{"formula": "rock-salt BN", "measured": "BN (F-43m): cohesive energy = 6.76 eV per atom (with the zero-point energy taken out); BN (phase not stated): density = 2.3 g/cm³ (pyrolytic)", "xc": "DFT (r2SCAN)", "ρ [g/cm3]": 3.87, "energy relative to the most stable decomposition products [meV per atom]": 1936, "energy of cohesion [eV per atom]": 4.93}
{"formula": "orthorhombic CoGaGe", "sg": "Pnma, #62", "xc": "DFT (r2SCAN)", "ρ [g/cm3]": 7.75, "energy relative to the most stable decomposition products [meV per atom]": 64, "energy of cohesion [eV per atom]": 3.89, "DOS at the Fermi level [per eV per atom]": 0.61}
{"formula": "Hf2TaGe2", "sg": "P4/mbm", "xc": "DFT (r2SCAN)", "ρ [g/cm3]": 12.70, "energy relative to the most stable decomposition products [meV per atom]": -7, "energy of cohesion [eV per atom]": 6.39, "DOS at the Fermi level [per eV per atom]": 0.33}
{"formula": "monoclinic MgCrO4", "sg": "C2/m, #12", "xc": "DFT (r2SCAN)", "ρ [g/cm3]": 3.15, "energy relative to the most stable decomposition products [meV per atom]": 14, "energy of cohesion [eV per atom]": 5.02}
{"formula": "monoclinic ZrSeS", "sg": "P21/m, #11", "xc": "r2SCAN+rVV10", "ρ [g/cm3]": 4.59, "energy relative to the most stable decomposition products [meV per atom]": 2, "energy of cohesion [eV per atom]": 5.60}
{"formula": "triclinic C2H6PONSCl2", "sg": "P-1, #2", "xc": "r2SCAN+rVV10", "ρ [g/cm3]": 1.81, "energy relative to the most stable decomposition products [meV per atom]": 305, "energy of cohesion [eV per atom]": 3.67}
{"formula": "monoclinic TiTa4", "sg": "C2/m, #12", "xc": "DFT (r2SCAN)", "ρ [g/cm3]": 14.35, "energy relative to the most stable decomposition products [meV per atom]": 45, "energy of cohesion [eV per atom]": 7.26, "DOS at the Fermi level [per eV per atom]": 1.47}
{"formula": "cubic ScNi4Sn", "sg": "F-43m, #216", "xc": "DFT (r2SCAN)", "ρ [g/cm3]": 8.29, "energy relative to the most stable decomposition products [meV per atom]": -20, "energy of cohesion [eV per atom]": 4.67, "DOS at the Fermi level [per eV per atom]": 0.72}
{"formula": "Ba2P2O7", "sg": "Pnma", "measured": "density = 3.9 g/cm³ (orthorhombic, 293 K)", "xc": "DFT (r2SCAN)", "ρ [g/cm3]": 4.10, "energy relative to the most stable decomposition products [meV per atom]": -25, "energy of cohesion [eV per atom]": 5.81}
{"formula": "WC-type ZrSe", "sg": "P-6m2, #187", "xc": "DFT (r2SCAN)", "ρ [g/cm3]": 7.02, "energy relative to the most stable decomposition products [meV per atom]": -141, "energy of cohesion [eV per atom]": 5.66, "DOS at the Fermi level [per eV per atom]": 0.08}
{"formula": "C15 ScCo2", "case": "nonmagnetic calculation", "xc": "DFT (r2SCAN)", "ρ [g/cm3]": 6.94, "energy of cohesion [eV per atom]": 4.62, "DOS at the Fermi level [per eV per atom]": 0.97}
{"formula": "monoclinic CsNaPbO3", "sg": "C2/c, #15", "xc": "r2SCAN+rVV10", "ρ [g/cm3]": 6.33, "energy relative to the most stable decomposition products [meV per atom]": 43, "energy of cohesion [eV per atom]": 3.68}
{"formula": "AgCoF6", "sg": "P-1", "xc": "r2SCAN+U", "ρ [g/cm3]": 4.74}
{"formula": "orthorhombic Cs2WS4", "sg": "Pnma, #62", "xc": "r2SCAN+rVV10", "ρ [g/cm3]": 4.16, "energy relative to the most stable decomposition products [meV per atom]": -134, "energy of cohesion [eV per atom]": 4.40}
{"formula": "α-Al2O3", "measured": "density = 3.99 g/cm³ (corundum, ruby), cohesive energy = 731 kcal/mol (corundum)", "xc": "DFT (r2SCAN)", "ρ [g/cm3]": 3.99, "energy relative to the most stable decomposition products [meV per atom]": -313, "energy of cohesion [eV per atom]": 6.45}
{"formula": "orthorhombic TaPtSi", "sg": "Pnma, #62", "xc": "DFT (r2SCAN)", "ρ [g/cm3]": 14.83, "energy relative to the most stable decomposition products [meV per atom]": -34, "energy of cohesion [eV per atom]": 6.86, "DOS at the Fermi level [per eV per atom]": 0.48}